First-principles data

We ran r²SCAN0 on L12 PtFe3 [Pm-3m, no. 221] and found that its net magnetic moment is 2.44 μB/atom. When PtFe3 (Pm-3m) is measured, the saturation moment per atom is 2.15 μB.
We ran r²SCAN+D4 on Sr(NO3)2 [Pa-3] and found that its static dielectric constant is 5.5. In experiments on it, the static permittivity is 5.18 (Sr(NO3)2 structure, single crystal, 298 K).
When TiAl3-type Pd3Ta is calculated with revTPSS, the net magnetic moment is 0.00 μB/atom.
When tolbachite (copper dichloride) is calculated with BEEF-vdW (remark: in its own antiferromagnetic order), the net magnetic moment is 0.00 μB/atom.
When lithium triniobate (LiNb3O8) [P21/c, no. 14] is calculated with r²SCANh, the electronic permittivity is 4.87.
When 6H-ZnBa3Sb2O9 is calculated with r²SCAN+rVV10, the volume is 14.2 Å³/atom. When it is measured, the volume is 14.29 Å³/atom (diffraction).
When Co2FeGa [Fm-3m] is calculated with LDA, the formation energy is -0.19 eV/atom. In the lab, it shows a formation enthalpy of -103 kJ/mol (give or take 0.027, at 298 K, by direct synthesis calorimetry).
When α-zirconium is calculated with MS2, the volume is 23.2 Å³/atom. As measured, it has a volume of 23.28 Å³/atom (diffraction).